DFT results

- La3CuN3 (P4/mmm), neutral N vacancy (next to 1 Cu), 28-atom cell: DFT-PBEsol electronic density of states near the Fermi level (within about 0.4 eV) 0.289 states/eV per atom
- hexagonal Zr<sub>3</sub>V<sub>2</sub>Ge<sub>3</sub> (zirconium vanadium germanide) (P6<sub>3</sub>/mcm), Zr<sub>i</sub><sup>×</sup>, 32 atoms per supercell: r2SCAN+D3(BJ)-ATM electronic density of states near the Fermi level (within about 0.4 eV) 0.562 states/eV per atom
- cubic Sc-Pt-Ag-In compound ScPtAgIn (F-43m): DFT-r2SCAN volume 18.2 Å³/atom
- (010)-oriented triclinic Rh-Bi compound RhBi<sub>2</sub> surface (P-1), t<sub>film</sub> = 12.8 Å: DFT-r2SCAN E<sub>surf</sub> 0.73 J m-2
- FeCo4Ni8 (C2/m), (100) surface, 11.7 Å film: DFT-r2SCAN work function φ 4.46 eV
- ScBiTe<sub>3</sub> (scandium bismuth telluride), two-dimensional crystal: N12 (remark: doubtful) electron affinity (EA) 4.17 eV
- trigonal Ba<sub>3</sub>ScTi<sub>2</sub>O<sub>9</sub> (barium scandium titanium oxide) (P-3m1), Vac<sub>O</sub><sup>×</sup> (next to 1 Sc and 1 Ti), 30 atoms per supercell: DFT-r2SCAN largest local magnetic moment (spin contribution) 0.000 Bohr magnetons
- orthorhombic Y-Rh-Ni compound Y<sub>4</sub>RhNi<sub>3</sub> (Pmm2), Pt<sub>Ni</sub> (site 1 of 3), substitution level 1/12: DFT-HSE06 electronic density of states near the Fermi level (within about 0.4 eV) 0.551 states/eV per atom
- TaSn4Se10 (P-3m1), As substituting for Se (site 2 of 5), 1 in 30: r2SCAN-L (remark: doubtful: it includes the strain energy of another functional's geometry) substitution energy 1.59 eV
- (001)-oriented tetragonal Ir-Rh compound Ir<sub>5</sub>Rh<sub>4</sub> surface (I4/mmm), t<sub>film</sub> = 3.8 Å: DFT-r2SCAN work function φ 5.36 eV
- monoclinic Sc<sub>3</sub>BiS<sub>6</sub> (scandium bismuth sulfide) (P2<sub>1</sub>/m), (010) face, t<sub>film</sub> = 3.8 Å: DFT-PBEsol electron affinity (EA) 4.13 eV
- tetragonal La-Y-Al compound LaYAl<sub>2</sub> (P4/mmm), Pb<sub>Al</sub>, substitution level 1/16: DFT-r2SCAN electronic density of states near the Fermi level (within about 0.4 eV) 0.472 states/eV per atom
- Pt3Zn2, (0001) film, about 11 Å thick ({111} on the underlying cubic axes), with Rh for the outermost Pt: DFT-PBEsol work function φ 5.29 eV
- wolframite-type nickel molybdate (P2/c): DFT (LDA) (remark: not the ground state) largest local magnetic moment (spin contribution) 1.484 Bohr magnetons [observed: NiMoO4 (C2/m): ordered moment 1.45 μB (for Ni, 1.5 K, neutron powder diffraction)]
- monoclinic CdZn<sub>5</sub>S<sub>5</sub>Se (Cm), S<sub>i</sub><sup>×</sup>, 36-atom supercell, referenced to the pure elements: AM05 (remark: doubtful: it includes the strain energy of another functional's geometry) formation energy E<sub>f</sub> 1.54 eV
- rhombohedral Bi<sub>10</sub>Se<sub>3</sub> (bismuth selenide) (R-3m), Te<sub>Se</sub> (3-fold site), substitution level 1/12: PET-MAD-S 1.6+D3(BJ) (machine-learned potential) substitution energy 0.19 eV